Simulation summary

r2SCAN run on rhombohedral BiLuO3 [#161] finished: √⟨u_c²⟩ of Lu at 298 K = 0.082 angstrom, root-mean-square displacement of lutetium perpendicular to the c axis at 298 K = 0.074 angstrom, √⟨u_c²⟩ of Bi at 298 K = 0.086 angstrom, root-mean-square displacement of bismuth perpendicular to the c axis at 298 K = 0.090 angstrom, √⟨u_c²⟩ of O at 298 K = 0.099 angstrom, root-mean-square displacement of oxygen perpendicular to the c axis at 298 K = 0.097 angstrom
HSE06+SOC run on Hg3BeSe4 [I-42m] finished: undoped Seebeck coefficient at 600 K = -480 μV K⁻¹, undoped Seebeck coefficient at 900 K = -317 μV K⁻¹
r²SCAN and r²SCAN+rVV10 run on orthorhombic MoO2F2 [#63] finished: static dielectric constant ε0 = 6
r2SCAN run on tetragonal Be12V [#139] finished: average on-site IFC (V) = 197 N/m, average on-site IFC (Be) = 162 N/m
HSE06+SOC run on monoclinic Na2SnC4O8 [#15], p-type transport finished: S at carrier concentration 1e+18 cm⁻³ and T = 600 K = 782 μV K⁻¹, S at carrier concentration 1e+19 cm⁻³ and T = 600 K = 583 μV K⁻¹, S at carrier concentration 1e+20 cm⁻³ and T = 600 K = 384 μV K⁻¹, S at carrier concentration 1e+21 cm⁻³ and T = 600 K = 181 μV K⁻¹
r²SCAN+U run on monoclinic BaCo3P4O14 [#14] finished: computed smallest valence-to-conduction band separation at the same k-point = 3.65 eV
r2SCAN run on monoclinic Ti2La2O5Se2 [#12], temperature: 300 K finished: median phonon mean free path for heat conduction = 15 nm, v_median of heat-carrying phonons = 2.7 km s⁻¹, median lifetime of heat-carrying phonons = 5.0 ps
r2SCAN run on monoclinic TiSmO3Cl [#12] finished: distance between the nearest titanium and oxygen atoms = 1.84 angstrom, distance between the nearest samarium and oxygen atoms = 2.21 angstrom, distance between the nearest samarium and chlorine atoms = 2.93 angstrom
r2SCAN run on HoPO4 [I41/amd] finished: √⟨u²⟩ per Cartesian component for Ho at 0 K = 0.029 angstrom, √⟨u²⟩ per Cartesian component for P at 0 K = 0.037 angstrom, √⟨u²⟩ per Cartesian component for O at 0 K = 0.055 angstrom
r²SCAN and HSE06 run on Ca2CuF6 [Cmce] finished: ε∞ = 2.21, ε0 − ε∞ = 4.63, optical refractive index = 1.49, birefringence δ = 0.018, below-bandgap Fresnel reflectance = 0.038, electronic polarizability = 7.94 Å³ per formula unit
r²SCAN+SOC run on tetragonal Ga3Ag3SiSe8 [#81] finished: undoped Seebeck coefficient at 900 K = -668 μV K⁻¹
r²SCAN and HSE06 run on orthorhombic CuPr2O4 [#64] finished: maximum polar LO phonon wavenumber = 731 1/cm
r2SCAN run on K3Na(SO4)2 [P-3m1] finished: ε∞ = 2.27, ε0 − ε∞ = 5.10, optical refractive index = 1.51, birefringence δ = 0.013, below-bandgap Fresnel reflectance = 0.041, electronic polarizability = 14.4 Å³ per formula unit; vs experimental value: refractive index 1.494 (powder, at 589 nm, in the basal plane, grain immersion), size of the birefringence 0.006 (glaserite)
r2SCAN run on BiCuO3 [P21/c], at 300 K finished: upper cut-off frequency enclosing 50% of the integrated spectral thermal conductivity κ(ω) for 100 nm grains = 49 1/cm, upper cut-off frequency enclosing 90% of the integrated spectral thermal conductivity κ(ω) for 100 nm grains = 216 1/cm
r2SCAN run on thortveitite-type Ca2As2O7 finished: wavenumber shift per unit pressure of the highest-lying mode = 6.7 cm-1/GPa, −∂ln ν/∂ln V for the topmost phonon mode = 0.62, minimum mode Grüneisen parameter for frequencies at or above 50 cm-1 = -1.4, elastic bulk modulus = 87 GPa
r²SCAN+U run on triclinic SrMgNiP2O8 [#2], temperature: 600 K finished: upper cut-off frequency enclosing 50% of the integrated spectral thermal conductivity κ(ω) for 100 nm grains = 65 1/cm, upper cut-off frequency enclosing 90% of the integrated spectral thermal conductivity κ(ω) for 100 nm grains = 239 1/cm